Within HSE06, RbAgZrTe3 (P21/m) is found to have a calculated energy band gap of 0.64 eV. Within G0W0@r2SCAN, CsGaSe2-mC16 is found to have a calculated difference between the direct and fundamental G0W0 band gaps without excitonic effects of 0.03 eV. Within r2SCAN, KMn3O6 (P21/m, monoclinic) (remark: the magnetic order is undecided) is found to have a maximum local magnetic moment of 3.22 μB, a μ0M of 0.32 T and an energy of the lowest non-ferromagnetic order relative to the ferromagnetic state of -5 meV per magnetic atom. As2Li4Mg (R-3m, rhombohedral) was studied in r2SCAN, where its ρ equals 2.94 g/cm3, its E_hull (compound itself excluded from the hull) equals 68 meV per atom and its energy of cohesion equals 2.75 eV atom⁻¹. Bi2I6Sn3 (P-3m1, trigonal) was studied in HSE06, where its calculated minimum direct band gap equals 0.61 eV. Within r2SCAN, Rb2NiAs2 (I4/m) is found to have a heat of formation of -0.41 eV atom⁻¹. Within r2SCAN+U, LaFeO2 (R-3m) is found to have a ρ of 5.08 g/cm3. AgF (Pm-3m) was studied in HSE06, where its calculated energy band gap equals 1.39 eV. Experimentally, AgF (Fm-3m) has a band gap of 2.8 eV. NdSb2Zn (P4/nmm, tetragonal) was studied in r2SCAN+rVV10 (remark: 4f moments left out), where its magnetic moment per atom equals 0.00 μB/atom. MnO3Tc (Pnma, orthorhombic) (transition: Néel) was studied in r2SCAN+U fit to orders, where its MFA antiferromagnetic transition temperature T_N by energy-mapping analysis equals 647 K, its paramagnetic Curie temperature θp by total-energy mapping of magnetic orders equals -620 K, its spin-wave bandwidth from exchange constants fitted to magnetic orderings equals 143 meV and its spin-wave velocity vsw from exchange constants fitted to different magnetic orders equals 17.8 km/s. Within r2SCAN+rVV10, NaSb3Zn4 (P63/mmc, hexagonal) is found to have a volume per atom of 24.4 A^3/atom. Experiment gives it a volume of 24.94 Å³/atom (295 K, diffraction). CuF4Fe2O2 (P42/mnm, tetragonal) was studied in r2SCAN, where its volume per atom equals 10.9 A^3/atom.